- Pd2 Pt3 [C2/m]: PBEsol lowest optical phonon at the zone centre (negative if imaginary) 106.4 cm⁻¹
- FeSi-type PtGa, (110) face, 3.5 Å slab: PBEsol mean distance to the nearest neighbour 2.478 Å, distance between the film's outermost nuclei 3.223 Å, shortest distance between two atoms 2.419 Å
- B4 Co1 Fe2 Ni1 [Pm]: SevenNet-l3i5 (machine-learned potential) bulk modulus 231 GPa
- karrooite (MgTi2O5) [Cmcm], (001) surface, 5.0 Å film: PBE (remark: doubtful: it includes the strain energy of another functional's geometry) surface energy 1.1 J/m2
- Mo4 S5 Se1 Te2 [Cm], 2D sheet, 1 monolayer: r2SCAN+D3(BJ) mean distance to the nearest neighbour 2.460 Å, height between the outermost atoms 3.615 Å, lattice constant a 3.277 Å, lattice constant b 11.29 Å
- Ge2 Si3 Sn1 [P3m1], Va_Sn⁰ defect, 24-atom supercell, +1% in-plane biaxial strain, (0001)-oriented in the ordered crystal's frame, pure-element reservoirs: r²SCAN (remark: doubtful: it includes the strain energy of another functional's geometry) defect formation energy 2.1 eV
- Al1 As3 B1 Ga1 [P3m1], (11-20) face, 9.6 Å slab: PBE surface energy 0.4 J/m2
- Mo1 Se2 Te2 W1 [P3m1], Va_Se⁰ defect (next to 3 W), 24-site supercell, all Δμ = 0 relative to the elemental phases: PET-OMAD-S (machine-learned potential) (remark: doubtful: it includes the strain energy of another functional's geometry) defect formation energy 3.5 eV
- 2H-germanium: PW91 volume 24 Å³/atom; vs measured: Ge (Fd-3m): volume = 22.63 Å³/atom (298 K, diffraction)
- MoSeS (molybdenum sulfide selenide) [P-3m1]: PET-MAD-S 1.6+D3(BJ) (machine-learned potential) volume 19 Å³/atom
- diamond cubic silicon, B_Si defect, on 1 of 54 sublattice sites: PET-OMat-S (machine-learned potential) substitution energy 0.5 eV
- Ga2 In1 Sb3 Se6 Te3, 2D sheet: LDA (remark: doubtful) electron affinity 4.5 eV
- Fe1 Mn1 Ni2 Pd1 Pt3 [Amm2]: PBE net moment 1.2 μB/atom
- Fe1 Mn1 Ni2 [P4mm]: MEAM (force field) elastic constant C44 76.44 GPa, Poisson's ratio (Hill average) 0.340, longitudinal speed of sound in a polycrystal 5.475 km/s, transverse speed of sound in a polycrystal 2.698 km/s, elastic Debye temperature 398.8 K
- Al2 Co1 Rh1 [P4/mmm]: rSCAN density of states within about 0.4 eV of the Fermi level 0.276 states/eV per atom, spin polarisation near the Fermi level 37.63 %, largest spin moment on one atom 0.618 μB
- Cd1 S2 Zn1 [P3m1], (11-20) face, 3.9 Å slab: HSE06+D3(BJ) electron affinity 3.1 eV
- SrBiO2I [Cmcm], (100) surface, 11.7 Å film: HSEsol electron affinity 4.3 eV
- B2 PdCu [Pm-3m], (110) surface, 14.7 Å film: r²SCAN (remark: doubtful) density of states within about 0.2 eV of the Fermi level 0.611 states/eV per atom
- Al2 In1 Mg1 Si2 [Pmn2₁], Sb_Si defect (next to 4 Al, 2 In and 3 Mg), on 1 of 8 sublattice sites: BLYP density of states within about 0.4 eV of the Fermi level 0.332 states/eV per atom
- α-molybdenum ditelluride, 2D sheet, 1 monolayer: r2SCAN+rVV10 calculated band gap 1.2 eV; vs measured: MoTe2 (P63/mmc): optical gap = 1.1 eV (nanostructure, 1 layer, absorption spectrum)
- BaHCl (barium hydride chloride), (100)-oriented film, thickness ≈ 9 Å: HSE06@PBE calculated smallest direct gap 4.703 eV
- Se [P3121]: PET-OMat-S+D3(BJ) (machine-learned potential) volume 25 Å³/atom; vs measured: volume = 27.10 Å³/atom (diffraction)
- rock salt scandium monocarbide [Fm-3m], (001) face, 18.5 Å slab: BLYP (remark: doubtful: it includes the strain energy of another functional's geometry) surface energy 1.1 J/m2
- beta-tin [I4₁/amd]: PBE volume 28 Å³/atom; vs measured: volume = 27.05 Å³/atom (diffraction)